| Crystal | Space group | System | Functional | Remark | Maximum site-projected spin moment [Bohr magnetons] | lab value |
|---|---|---|---|---|---|---|
| Mg6Cd9BiSe14 | Cm | - | r2SCAN | - | 0.290 | - |
| RbCuMnTe2 | F222 | - | LDA | - | 4.007 | - |
| BaMo2F8 | Immm | (010) surface, 12.5 Å film | PBEsol | not the ground state | 1.854 | - |
| CsFeMo2O8 | P-3m1, no. 164 | - | LDA | not the ground state | 4.093 | - |
| V2CdCl6 | C2/m, no. 12 | - | PBEsol | not the ground state | 3.119 | - |
| CoGeO3 | C2/c | - | LDA+U | - | 2.683 | ordered moment 4.39 μB (single crystal, for Co, 3 K, single-crystal neutron diffraction) |
| FeNiSnO4 | Imma, no. 74 | - | HSE06 | - | 3.625 | - |
| VPdTe4 | Cm | - | HSE03 | - | 1.659 | - |
| LaCrF6 | Fm-3m, no. 225 | - | r2SCAN+rVV10 | - | 2.543 | - |
| LiLa2ReO6(010) surface | P21/c, no. 14 | film 5.7 angstroms in thickness | r2SCAN+rVV10 | - | 0.000 | - |
| RaCuB2O5 | C2, no. 5 | - | r2SCAN | - | 0.678 | - |
| ferric arsenate | C2, no. 5 | - | PBEsol | - | 3.685 | FeAsO4 (P21/c): ordered moment 4.01 μB (for Fe, 4.2 K, time-of-flight neutron powder diffraction) |